Within PBEsol, ZnHfO3 (R3c) is found to have a bulk modulus of 189 GPa.

Zn2PbGeO6 (R3) was studied in PBEsol, where its energy of formation equals -1.37 eV/atom.

Within PBE, rhombohedral Ni2HfMnO6 (R3) (remark: not the ground state) is found to have an energy of formation of -1.70 eV/atom.

monoclinic ScNi6C2Te2 (Pm) (+1.2% (100) biaxial strain) was studied in PBE, where its density of states within about 0.4 eV of the Fermi level equals 0.573 states/eV per atom.

Within vdW-DF2, monoclinic CrNbS2Se2 (P2/m) (uniaxial strain ∥ [010]: +1.2%) is found to have a density of states within about 0.2 eV of the Fermi level of 0.376 states/eV per atom, a spin polarisation near the Fermi level of 19.71 % and a largest spin moment on one atom of 2.685 μB.

FeNiB (Amm2) (+1.5% uniaxial strain along [001], other dimensions held) was studied in PBE, where its net moment equals 0.68 μB/atom.

tetragonal Cu6PtGa (P4/mmm) (-2% (110) biaxial strain) was studied in PBE, where its strain normal to the (110) plane equals 2.255 %.

A free-standing 2D crystal of Sb2SeTe2 was studied in PBE, where its calculated smallest direct gap equals 0.919 eV.

Within PBEsol, a sheet of ZrPtSe3Te (+2% biaxial strain in its plane) is found to have a mean distance to the nearest neighbour of 2.575 Å, a height between the outermost atoms of 3.435 Å, a shortest distance from Pt to its first shell of neighbours of 2.527 Å and a longest distance from Pt to its first shell of neighbours of 2.674 Å.

Experimentally, TaVO5 (Pnma) has a volume of 16.19 Å³/atom (diffraction). Within PBEsol, orthorhombic TaVO5 (Pmn21) is found to have a volume of 12.9 Å³/atom.

Within LDA, monoclinic Ti4VCrC4 (C2/m) (-1.2% (001) biaxial strain) is found to have a volume of 10.4 Å³/atom.

Within PBE, cubic In3GaP4 (P-43m) (-1.2% (111) biaxial strain) is found to have a hole mass (harmonic mean over directions) of 0.144 m_e, an energy relative to the unstrained cell of 3.281 meV/atom and a mean in-plane stress, positive in tension of -1.745 GPa.

Within PBEsol, monoclinic Pt3IrSi4 (Cm) is found to have a calculated band gap of 0.00 eV.

Within LDA, TaNb6N7 (R-3) (at 9 GPa) is found to have a density of states within about 0.4 eV of the Fermi level of 0.413 states/eV per atom.

Within PBE, rhombohedral Co2AgCu2 (R-3m) (-1.2% (0001) biaxial strain) is found to have a density of states within about 0.2 eV of the Fermi level of 0.549 states/eV per atom, a spin polarisation near the Fermi level of -45.12 %, a largest spin moment on one atom of 1.675 μB, an energy relative to the unstrained cell of 3.791 meV/atom and a mean in-plane stress, positive in tension of -3.954 GPa.

Within PET-OMat-S+D3(BJ) (machine-learned potential), β-Si3N4 (P63/m) (-1% biaxial strain in the (0001) plane) is found to have an energy relative to the unstrained cell of 3.563 meV/atom and a mean in-plane stress, positive in tension of -5.518 GPa.

trigonal TaNbC (P-3m1) (-0.75% (11-20) biaxial strain) was studied in optB86b-vdW, where its energy relative to the unstrained cell equals 2.163 meV/atom and its mean in-plane stress, positive in tension equals -3.489 GPa.

Within PBEsol, rhombohedral Ge3Si (R3m) (-1.5% (0001) biaxial strain) is found to have a lowest optical phonon at the zone centre (negative if imaginary) of 66.07 cm⁻¹.

cubic La3Pt3Bi4 (I-43d) was studied in r²SCAN, where its energy of formation equals -1.03 eV/atom.

When ZrCo3B2 (P6/mmm) is measured, a = 4.863, c = 3.043 Å (diffraction). Within PBE, hexagonal ZrCo3B2 (P6/mmm) is found to have a lattice constant a of 4.866 Å, a lattice constant c of 3.034 Å, a density of 7.730 g/cm³ and a mean distance to the nearest neighbour of 2.191 Å.

rhombohedral Bi was studied in optB88-vdW (remark: doubtful), where its density of states within about 0.4 eV of the Fermi level equals 0.185 states/eV per atom.

orthorhombic HfGeTiO6 (Imm2) was studied in PBEsol, where its energy of formation equals -2.51 eV/atom.

rhombohedral Li3Ni3AgO8 (R-3m) was studied in PBE (remark: doubtful: it includes the strain energy of another functional's geometry), where its energy of formation equals -0.94 eV/atom.

cubic Pt2CuZn (Fm-3m) was studied in LDA (remark: doubtful), where its density of states within about 0.2 eV of the Fermi level equals 0.166 states/eV per atom.